Simulation summary

NaCl-type cadmium(II) telluride | DFT-HSE06 | calculated bandgap energy: 0.00 eV; vs measured: CdTe (phase not stated): band gap 1.5 eV (bulk crystal)
Ba2NH (R-3m), +1% biaxial strain in the (0001) plane, other dimensions held | HSE06@PBE | calculated bandgap energy: 2.05 eV
InAl2N3 (P3m1, no. 156) | DFT-PBEsol | calculated bandgap energy: 1.14 eV
carbon (C) (R-3m, no. 166), at p = 1 GPa | DFT-HSE06 | calculated bandgap energy: 0.00 eV; vs measured: C (phase not stated) at ambient pressure: band gap 5.4 eV
GaAl3N4 (I-42m, no. 121), biaxially strained by -3% in the (100) plane | HSE06@PBE | calculated bandgap energy: 4.50 eV; vs measured: GaAl3N4 (alloy, P63mc): band gap 5.2 eV (film, doped, 295 K, photoluminescence)
Al4Sb3P (P-43m) | DFT (LDA) | calculated bandgap energy: 0.85 eV
fluorite-type niobium dihydride (Fm-3m, no. 225), +1.2% [001] uniaxial strain | DFT-PBEsol | calculated bandgap energy: 0.00 eV
aluminium antimonide (AlSb) | GW (G0W0 from PBE) | calculated bandgap energy: 1.64 eV; vs measured: band gap 1.6 eV (sphalerite, 298 K)
AlBAs2 (P-4m2, no. 115) | DFT (LDA) | calculated bandgap energy: 0.54 eV
KLiS (F-43m, no. 216) | HSE06@PBE | calculated bandgap energy: 3.77 eV
hexagonal tantalum diboride, -3.6% [11-20] uniaxial strain | DFT-PBE | calculated bandgap energy: 0.00 eV; vs measured: unstrained TaB2 (P6/mmm): band gap 0 eV (metallic, no gap)
rock-salt LaP (Fm-3m) | WC | calculated bandgap energy: 0.00 eV
hcp hafnium metal, biaxially strained by +1% in the (0001) plane | AM05 | calculated bandgap energy: 0.00 eV; vs measured: unstrained Hf (P63/mmc): band gap 0 eV (a metal, no gap)
K3Li5S4 (P-43m, no. 215) | DFT-PBEsol | calculated bandgap energy: 2.73 eV
GeSiC2 (P-4m2), +1% biaxial strain in the (100) plane | GFN1-xTB (tight binding) | calculated bandgap energy: 2.13 eV
NaI (Fm-3m) | HSE06@PBE | calculated bandgap energy: 4.64 eV; vs measured: band gap 5.9 eV (300 K, Tl-activated scintillator)